formula, space group, lab value, theory, remark, net magnetization [μB per atom]
CaCoSiH, P4/nmm, -, DFT (r2SCAN), -, 0.00
Sr2CrOsO6, P4/nnc, "Sr2CrOsO6 (R-3): saturation moment per atom = 0.022 μB (polycrystal, 4.5 K, vibrating-sample magnetometry up to 35 T)", r2SCAN+U, -, 0.00
Ba5GeN2, Pmmn, -, r2SCAN+rVV10, -, 0.00
LuGaO, P42/mmc, -, DFT (r2SCAN), -, 0.00
Pt9SiP20, #14, -, r2SCAN+rVV10, -, 0.00
RuCu5O4, #11, -, DFT (r2SCAN), the magnetic order is undecided, 0.00
Al2Mn9Ti9, #84, -, DFT (PBEsol), -, 0.30
rock-salt RbF, Fm-3m, -, r2SCAN+rVV10, -, 0.00